When the (010) face of titanium chromium hydride (TiCrH) [Amm2, no. 38] (8.0 Å slab) is calculated with PW91 (remark: doubtful), the work function φ is 3.09 eV. We ran DFT-PBEsol on manganese palladium telluride (MnPdTe2) [P-3m1, no. 164] and found that its lattice constant a is 4.155 Å, its unit-cell edge length c is 5.680 Å, its ρ is 8.146 g cm⁻³, its ⟨dNN⟩ is 2.780 Å and its shortest interatomic distance is 2.771 Å. We ran optB88-vdW on the (010) face of magnesium cadmium oxide (MgCd3O4) [Amm2, no. 38] (8.7 Å slab) and found that its electron affinity is 5.56 eV. We ran revTPSS on a neutral Pb monovacancy in Ge4 Pb1 Si2 Sn1 [I-4, no. 82] (32-atom host supercell, chemical potentials taken from the elemental phases) (remark: doubtful: it includes the strain energy of another functional's geometry) and found that its defect formation energy is 2.07 eV. When L12 Ni3Fe (111) (6.1 Å slab) is calculated with DFT-PBE, the work function φ is 5.02 eV. We ran DFT-PBEsol on a neutral Sn monovacancy in intermetallic La5Sn3 [P6_3/mcm, no. 193] (lanthanum-rich, 32 atoms/cell) and found that its defect formation energy is 0.99 eV. We ran PET-MAD-S 1.6 (machine-learned potential) on Cs2O [Pnnm] and found that its mean atomic volume is 32.3 Å³/atom. As measured, Cs2O (R-3m) has a volume of 33.10 Å³/atom (diffraction). When Sn replacing Al (next to 1 As and 3 P) in Al2 As2 Ga3 P3 [Cm, no. 8] (1 out of 6) is calculated with DFT-r2SCAN, the lattice constant a is 13.02 Å, the b-axis lattice constant is 3.967 Å, the unit-cell edge length c is 9.643 Å, the mean distance between the dopant and its 4 nearest neighbours is 2.571 Å and the lattice volume change on a per-atom basis is 1.849 %. When Cd1 Se1 Sn1 Te1 [R3m, no. 160] is calculated with DFT-PBE, the lattice constant a is 4.325 Å and the unit-cell edge length c is 20.89 Å. When a neutral Ga monovacancy (site 2 of 2) in gallium aluminum nitride (GaAl2N3) [Cm, no. 8] (24-atom host supercell, chemical potentials taken from the elemental phases) is calculated with DFT (LDA) (remark: doubtful: it includes the strain energy of another functional's geometry), the defect formation energy is 8.06 eV. When intermetallic Ba2Sn (010) [Pnma, no. 62] (5.5 Å slab) is calculated with DFT-HSE06 (remark: doubtful: the gap is so narrow that the bands may be crossed or inverted), the calculated min. direct gap is 0.134 eV. When SiC [Iba2] is calculated with SCAN (remark: doubtful: it includes the strain energy of another functional's geometry), the heat of formation is 0.43 eV per atom. In the lab, SiC (cubic, beta, F-43m) shows a formation enthalpy of -65.3 kJ/mol, or -0.338 eV/atom (298.15 K). We ran HSE06@PBE on a neutral P monovacancy (site 3 of 3) in Ge3 Na1 P3 [Pmc2_1, no. 26] (28-atom supercell) (remark: doubtful: the cell, or its vacuum, may be too small for this result) and found that its calculated largest spacing between adjacent energy levels near the Fermi level is 0.920 eV, its calculated E_gap (HOMO-LUMO) is 0.479 eV and its max. atomic spin moment ms is 0.075 Bohr magnetons. Experiment gives undoped Ge3 Na1 P3 (Pmc21) a band gap of 2.06 eV (powder, diffuse reflectance). We ran GFN1-xTB (tight binding) on Al2 As1 P1 [Cm, no. 8] and found that its mean atomic volume is 21.4 Å³/atom. When hafnium titanium zirconium oxide (HfTiZr2O8) [P-1, no. 2] is calculated with SevenNet-0 (machine-learned potential), the mean atomic volume is 12.5 Å³/atom. We ran PBE+D3(BJ) on a sheet of MoTe2 [P21/m] (2 layers) and found that its energy of cleavage is 0.61 J/m^2. When C3 Ge1 Sn4 [P-43m, no. 215] is calculated with DFT-PBEsol, the calculated band gap is 0.00 eV. We ran r2SCAN+D3(BJ) on Mo1 S5 Se1 W2 [Cm, no. 8] and found that its mean interlayer distance is 6.248 Å. When a neutral Nb-on-W antisite in NbWO4 [Cmmm] (24-atom cell, from the pure elements) is calculated with DFT (LDA), the defect formation energy is -2.04 eV. When the (11-20) surface of Pb5S3SeTe [R3m] (4.3 Å film) is calculated with HSEsol, the calculated min. direct gap is 2.123 eV. We ran DFT (LDA) on a thin (110)-oriented layer of intermetallic Li2AgPb (thickness t ≈ 9 Å) and found that its calculated band gap is 0.00 eV. When the (10-10) face of indium aluminum oxide (InAlO3) [P6_3/mmc, no. 194] (11.3 Å slab) is calculated with SevenNet-0 (machine-learned potential), the γ_surf is 0.83 J/m^2. We ran DFT-PBE on WC-type niobium(III) nitride (11-20) [P-6m2, no. 187] (7.4 Å slab) and found that its mean density of states in a window of roughly ±0.2 eV centred on EF is 0.566 states/eV per atom. We ran DFT-PBE on antiferrodistortive strontium titanium trioxide and found that its heat of formation is -3.15 eV per atom. As measured, SrTiO3 (cubic, Pm-3m) has a formation enthalpy of -1684 kJ/mol, or -3.491 eV/atom.